Calculated properties

Crystal; Symmetry; Case; Functional; Result; measured
GeSi2N4; Cc, No. 9; +2% biaxial strain parallel to (001), zero out-of-plane strain; DFT-PBEsol; "average distance from each atom to its closest neighbor 1.778 Å; distance from germanium to the closest atom in its first coordination shell 1.848 Å; first-shell Ge bond distance (max.) 1.885 Å"; -
bcc Cu; -; -; DFT-r2SCAN; atomic volume 11.5 Å³/atom; Cu (Fm-3m): volume = 11.81 Å³/atom (diffraction)